## Pd4Cu3 (R-3m)
r2SCAN results
theoretical band gap: 0.00 eV

## MgIn2Te4 (R-3m)
HSE06 results
theoretical band gap: 0.95 eV

## FeRh2Al3 (P4/mmm)
r2SCAN results
theoretical band gap: 0.00 eV

## CdZn3O4 (Pmn21)
HSE06 results
theoretical band gap: 1.99 eV
experiment: CdZn3O4 (alloy, P63mc): band gap 2.46 eV (film, near-band-edge luminescence)